First-principles data

| formula | space group | system | theory | remark | result | measured |
|---|---|---|---|---|---|---|
| PtPdSi2(100) surface | Pmn2_1, no. 31 | film thickness 7.1 Å | DFT-PBEsol | - | workfunction 4.88 eV | - |
| Sb2S3 | C2/m | sheet, 2 layers | PBE+D3(BJ) | - | ionisation energy 5.86 eV | - |
| ordered MgTe0.25S0.75 | Pm-3m, no. 221 | - | PET-OMAD-S (machine-learned potential) | - | Hill-averaged shear modulus G_H 43.49 GPa; E_VRH 106.8 GPa; largest normal-mode wavenumber at the simulation cell's Brillouin-zone center 337.3 cm^-1; mixing enthalpy with respect to Fm-3m MgTe and Fm-3m MgS 115.9 meV/atom; ν (Hill average) 0.227; polycrystalline longitudinal sound velocity 6.038 km s⁻¹ | - |
| FeCoNi2(110) surface | Pmmm, no. 47 | film thickness 6.0 Å | DFT-PBEsol | - | workfunction 5.12 eV | - |
| Hg2STe | R3m | (11-20) surface, 8.8 Å film | DFT-r2SCAN | - | electron affinity (EA) 4.40 eV | - |
| Cd5Se4Te | I-4m2 | - | PET-OMAD-S+D3(BJ) (machine-learned potential) | - | E_form -0.43 eV/atom | - |
| GaNbSi2(001) surface | P2_1, no. 4 | film thickness 5.0 Å | DFT-PBEsol | - | average nearest-neighbor distance ⟨d_NN⟩ 2.545 Å; film thickness measured between the outermost atomic centers 3.518 Å; minimum nearest-neighbour distance 2.534 Å | - |
| CoPdGe2(001) surface | P2_1, no. 4 | film thickness 4.9 Å | DFT-PBEsol | - | average DOS within approximately ±0.2 eV of the Fermi level 0.707 states/eV per atom | - |
| indium phosphide (InP) | - | film, in (110) orientation,, thickness ≈ 10 Å | r2SCAN+rVV10 | - | electron affinity (EA) 4.13 eV | - |
| rock-salt tantalum carbide(110) surface | Fm-3m, no. 225 | film thickness 7.8 Å | r2SCAN+D3(BJ) | doubtful: the k-mesh, or the interpolation on it, may be too coarse | average DOS within approximately ±0.2 eV of the Fermi level 0.388 states/eV per atom | - |
| tin disulfide (SnS2) | Fd-3m, no. 227 | (001)-oriented surface, film thickness 10.5 Å | DFT-r2SCAN | - | electron affinity (EA) 4.98 eV | SnS2 (2H polytype, hexagonal layered, P-3m1): electron affinity 4.16 eV (single crystal, (001) face, 300 K, IPES and XPS secondary electron cut-off) |
| C49 TiSi2 | Cmcm | (001) surface, 3.6 Å film | DFT-PBE | - | workfunction 4.10 eV | TiSi2 (Fddd): work function 3.95 eV |
| In6Te3SeS2 | - | sheet | r2SCAN+D3(BJ) | doubtful | ionisation energy 5.86 eV | - |
| Fe3Co2Ni | P4/mmm | - | DFT-PBEsol | - | average DOS within approximately ±0.4 eV of the Fermi level 0.962 states/eV per atom; spin polarization near E_F -68.41 %; maximum atom-resolved spin moment 2.752 Bohr magnetons | - |
| YNbO4 | P2/c | - | DFT-PBE | - | harmonic mean of the directional hole effective masses 1.750 m₀ | - |
| ordered Cd0.5Zn0.5Te(110) surface | I-42d, no. 122 | film thickness 4.4 Å | DFT-PBEsol | - | surface energy 0.26 J/m² | - |